How well do first-principles methods describe Ca5Ge3 (I4/mcm)?

Volume. In the lab it is 27.69 Å³/atom (diffraction). Calculations give 27.71 Å³/atom with PBE, 27.38 Å³/atom with r²SCAN, 27.04 Å³/atom with r2SCAN+rVV10 and 26.56 Å³/atom with PBEsol.

Lattice constant a. Measurements give 7.74 Å (Cr5B3 type, single crystal). Calculations give 7.69 Å with r²SCAN.

Density. In the lab it is 3.16 g/cm³ (Cr5B3 type, single crystal, X-ray density). Calculations give 3.21 g/cm³ with r2SCAN+rVV10, 3.17 g/cm³ with r²SCAN, 3.27 g/cm³ with PBEsol and 3.13 g/cm³ with PBE.

Lattice constant c. In the lab it is 14.885 Å (diffraction). Calculations give 14.8 Å with r²SCAN.